First-principles data

In the lab, unstrained Pb2O3 (monoclinic, P21/c) shows a density of 10.05 g/cm³. When Pb2O3 (space group Cmcm, no. 63) (-2% uniaxial strain along [100]) is calculated with PBEsol, the lattice constant a is 3.284 Å, the lattice constant b is 11.15 Å, the lattice constant c is 8.188 Å, the density is 10.25 g/cm³, the mean distance to the nearest neighbour is 2.238 Å and the shortest distance from Pb to its first shell of neighbours is 2.199 Å.

Experiment gives Ge2N2O (Cmc21) a = 9.312, b = 5.755, c = 5.105 Å (time-of-flight neutron diffraction, on the paper's own axes). We ran PBE on Ge2N2O (space group Cmc2_1, no. 36) (+2.4% uniaxial strain along [001]) and found that its lattice constant a is 9.397 Å, its lattice constant b is 5.828 Å, its lattice constant c is 5.304 Å, its density is 4.328 g/cm³, its mean distance to the nearest neighbour is 1.810 Å and its shortest distance from Ge to its first shell of neighbours is 1.781 Å.

We ran PBE on HfZr3O8 (space group Pmm2, no. 25) and found that its lattice constant a is 3.617 Å, its lattice constant b is 7.233 Å, its lattice constant c is 5.278 Å, its density is 6.976 g/cm³, its mean distance to the nearest neighbour is 2.075 Å and its shortest distance from O to its first shell of neighbours is 2.070 Å.

We ran PBE on RuCo4Si10 (space group C2/m) (at 4 GPa) and found that its lattice constant a is 12.10 Å, its lattice constant b is 3.787 Å, its lattice constant c is 9.130 Å, its density is 5.300 g/cm³, its mean distance to the nearest neighbour is 2.288 Å and its shortest distance from Si to its first shell of neighbours is 2.255 Å.

When CaSn2ZnO4 (space group P4mm, no. 99) is calculated with rev-vdW-DF2, the lattice constant a is 3.965 Å, the lattice constant c is 7.757 Å, the density is 5.540 g/cm³ and the mean distance to the nearest neighbour is 2.156 Å.

We ran PBEsol on YBO3 (space group Pnma, no. 62) (at 3 GPa) and found that its lattice constant a is 5.426 Å, its lattice constant b is 4.928 Å, its lattice constant c is 7.695 Å, its density is 4.767 g/cm³, its mean distance to the nearest neighbour is 1.542 Å and its mean distance from the Y site to its 9 nearest neighbours is 2.432 Å.

When Ag3In4 (space group I4/mmm, no. 139) (-0.75% uniaxial strain along [001]) is calculated with r2SCAN, the lattice constant a is 3.367 Å, the lattice constant c is 27.11 Å, the density is 8.462 g/cm³, the mean distance to the nearest neighbour is 3.005 Å, the shortest distance from In to its first shell of neighbours is 2.958 Å and the longest distance from In to its first shell of neighbours is 3.367 Å.

We ran LDA on Hf2TiSiO8 (space group I-4m2, no. 119) and found that its lattice constant a is 6.618 Å, its lattice constant c is 6.110 Å, its density is 6.962 g/cm³, its mean distance to the nearest neighbour is 1.771 Å, its shortest distance from Ti to its first shell of neighbours is 1.774 Å and its longest distance from Ti to its first shell of neighbours is 1.774 Å.

We ran PBEsol on InGaNAs (space group Pm, no. 6) (-0.5% uniaxial strain along [010]) and found that its lattice constant a is 6.081 Å, its lattice constant b is 3.642 Å, its lattice constant c is 6.685 Å, its density is 6.135 g/cm³, its mean distance to the nearest neighbour is 2.144 Å and its shortest distance from Ga to its first shell of neighbours is 1.980 Å.

We ran PBE on WMoN2 (space group Pmm2, no. 25) (+1% biaxial strain in the (001) plane) and found that its lattice constant a is 2.898 Å, its lattice constant b is 2.906 Å, its lattice constant c is 4.944 Å, its density is 12.28 g/cm³, its mean distance to the nearest neighbour is 2.185 Å and its shortest distance from N to its first shell of neighbours is 2.160 Å.

When K2B4MnO9 (space group C2) is calculated with PBE+U, the lattice constant a is 8.642 Å, the lattice constant b is 9.550 Å, the lattice constant c is 6.489 Å and the β of the conventional cell is 126.3 °.

Experiment gives CsPbBr3 (Pm-3m) a = 5.874 Å (perovskite, high-temperature form). Experiment gives CsPbBr3 (orthorhombic, Pnma) a density of 4.87 g/cm³ (300 K). We ran r2SCAN on cubic CsPbBr3 (space group Pm-3m, no. 221) and found that its lattice constant a is 5.944 Å, its density is 4.586 g/cm³ and its mean distance to the nearest neighbour is 3.218 Å.